{"compound": "L12 Pt3Ag", "space_group": "Pm-3m", "method": "SG4", "volume per atom [Å³/atom]": 15.2, "experiment": "volume 14.83 Å³/atom (diffraction)"}
{"compound": "Ni2MnMgC", "space_group": "P4/mmm, no. 123", "method": "r2SCAN meta-GGA", "remark": "not the ground state; doubtful", "volume per atom [Å³/atom]": 11.6}
{"compound": "Zn4InGaO7", "space_group": "P63/mmc", "system": "+2% uniaxial strain along [1-100]", "method": "GGA-PBEsol", "volume per atom [Å³/atom]": 11.8}
{"compound": "BaZn2GaGe", "space_group": "I-4m2", "method": "r2SCAN meta-GGA", "volume per atom [Å³/atom]": 21.9}
{"compound": "Ti5Ir", "space_group": "Cmmm", "method": "GGA-PBEsol", "volume per atom [Å³/atom]": 15.5}
{"compound": "HfTi2Os3Al6", "space_group": "Imm2", "method": "HSE06 hybrid DFT", "volume per atom [Å³/atom]": 14.7}
{"compound": "SrZrO2Te", "space_group": "P4mm", "method": "rSCAN", "volume per atom [Å³/atom]": 21.5}
{"compound": "Co3Ni", "space_group": "Pm-3m", "method": "N12", "volume per atom [Å³/atom]": 10.4}
{"compound": "Mn3V", "space_group": "Pm-3m, no. 221", "method": "HSE06 hybrid DFT", "volume per atom [Å³/atom]": 11.0}
{"compound": "Bi2Hg", "space_group": "P-3m1, no. 164", "method": "AM05", "volume per atom [Å³/atom]": 30.6}
{"compound": "GaIn2P2Sb", "space_group": "P1, no. 1", "method": "r²SCAN+D3(BJ)", "volume per atom [Å³/atom]": 26.1}
{"compound": "Au6PdAl", "space_group": "I4/mmm, no. 139", "method": "TM", "volume per atom [Å³/atom]": 16.4}
{"compound": "Bi3Ba2", "space_group": "Immm, no. 71", "system": "-1% biaxial strain in the (001) plane", "method": "GGA-PBEsol", "volume per atom [Å³/atom]": 37.0, "experiment": "unstrained Bi3Ba2 (Immm): volume 38.43 Å³/atom (293 K, diffraction)"}
{"compound": "Ag2MgSiSe4", "space_group": "I-42m, no. 121", "system": "+1.5% uniaxial strain along [001]", "method": "r²SCAN+SOC", "volume per atom [Å³/atom]": 25.2}
{"compound": "gallia", "space_group": "R-3, no. 148", "method": "GGA-PBEsol", "volume per atom [Å³/atom]": 10.2, "experiment": "Ga2O3 (C2/m): volume 10.44 Å³/atom (273 K, diffraction)"}
{"compound": "Sc3O", "space_group": "R-3c, no. 167", "method": "r2SCAN meta-GGA", "volume per atom [Å³/atom]": 17.8}
{"compound": "magnesium hexafluorostannate", "space_group": "Fm-3m, no. 225", "method": "mBEEF", "volume per atom [Å³/atom]": 15.3}
{"compound": "Sn3Si6C", "space_group": "Imm2, no. 44", "system": "at 1 GPa", "method": "GGA-PBEsol", "volume per atom [Å³/atom]": 21.3}
{"compound": "AgW4", "space_group": "I4/m, no. 87", "method": "EAM (force field)", "volume per atom [Å³/atom]": 16.5}
{"compound": "LiMgHgBi", "space_group": "F-43m", "method": "SCAN+rVV10", "volume per atom [Å³/atom]": 21.8}
{"compound": "Zn2MgO3", "space_group": "I4/mmm, no. 139", "method": "r2SCAN meta-GGA", "volume per atom [Å³/atom]": 9.6}
{"compound": "Sb2Sc2SeS3Te2", "space_group": "Cm, no. 8", "method": "rVV10", "volume per atom [Å³/atom]": 27.1}
{"compound": "Mg2BaO3", "space_group": "Immm, no. 71", "method": "optB86b-vdW", "volume per atom [Å³/atom]": 13.2}
{"compound": "KInSe2", "space_group": "I-4m2", "method": "GGA-PBEsol", "volume per atom [Å³/atom]": 28.7, "experiment": "KInSe2 (C2/c): volume 31.17 Å³/atom (diffraction)"}
{"compound": "chalcopyrite copper aluminium diselenide", "method": "PET-OMat-S+D3(BJ) (machine-learned potential)", "volume per atom [Å³/atom]": 21.3, "experiment": "volume 21.54 Å³/atom (diffraction)"}
{"compound": "Li2K3I5", "space_group": "Imm2, no. 44", "method": "GGA-PBEsol", "volume per atom [Å³/atom]": 38.4}
{"compound": "Mg3ZnS3Se", "space_group": "R3m, no. 160", "method": "SevenNet-l3i5+D3(BJ) (machine-learned potential)", "volume per atom [Å³/atom]": 22.4}
{"compound": "BiNaSe2", "space_group": "R-3m, no. 166", "method": "DFT-LDA", "volume per atom [Å³/atom]": 25.6}
{"compound": "ZnCaCN", "space_group": "P4/nmm, no. 129", "method": "r2SCAN meta-GGA", "volume per atom [Å³/atom]": 12.3}
{"compound": "WTi4C4", "space_group": "I4/m, no. 87", "method": "GFN1-xTB (tight binding)", "volume per atom [Å³/atom]": 10.4}
{"compound": "Ag4CoFePd6", "space_group": "I4/mmm, no. 139", "method": "EAM (force field)", "remark": "not the ground state", "volume per atom [Å³/atom]": 14.9}
{"compound": "GaAgTeS", "space_group": "I2_12_12_1, no. 24", "method": "r2SCAN meta-GGA", "volume per atom [Å³/atom]": 25.7}